| formula | space group | case | theory | result | expt. |
|---|---|---|---|---|---|
| tetragonal HfPtNiZn(100) | I-4m2, no. 119 | 7.9 Å thick film | HSEsol | workfunction 4.38 eV | - |
| delafossite LaCuO2 | - | - | GGA-PBEsol | a-axis length 3.824 Å; unit-cell edge length c 16.78 Å | a = 3.83, c = 17.1 Å (diffraction) |